First-principles data

Compound; Space group; System; Theory; Remark; Volume [Å³/atom]; expt.
Zn₂SiO₄ (zinc silicate); I-42d; -1.5% biaxial strain parallel to (001); PET-OMat-S (machine-learned potential); -; 11.7; unstrained Zn2SiO4 (R-3): volume 12.52 Å³/atom (diffraction)
Sn₂SiGeO₈; Pmmm; +1% biaxial strain parallel to (001); PBEsol; -; 10.7; -
Ti₃GeO₈; Cmmm; -; MACE-MPA-0+D3(BJ) (machine-learned potential); -; 10.2; -
PbSiC₂; P3m1; -; PBE; -; 14.3; -
AgInSeTe; I212121; -2.4% biaxial strain in the (001) plane; PET-OMAD-S (machine-learned potential); -; 29.7; -
ZrSiO₄ (zirconium silicate); P2; -; SevenNet-l3i5+D3(BJ) (machine-learned potential); -; 15.6; ZrSiO4 (I41/amd): volume 10.95 Å³/atom (diffraction)
Ca2CdZnS4; P4/mmm; -; SevenNet-l3i5 (machine-learned potential); -; 21.4; -
CdMnSeTe; R3m; -1% uniaxial deformation along [0001]; LDA; not the ground state; 28.1; -
FePtAuNi; Pmmm; at 4 gigapascals; PET-OMat-S (machine-learned potential); -; 13.9; -
Ba4Ta2O9; P63/m; +2.4% biaxial strain in the (0001) plane; PBEsol; -; 17.7; unstrained Ba4Ta2O9 (P63/m): volume 17.83 Å³/atom (diffraction)
α-bismuth trifluoride; -; -; WC; -; 11.7; volume 12.09 Å³/atom (295 K, diffraction)
Zr₂N₂S; P6₃/mmc; -3% uniaxial deformation along [1-100]; PET-MAD-S 1.6 (machine-learned potential); -; 14.5; unstrained Zr2N2S (P63/mmc): volume 14.47 Å³/atom (diffraction)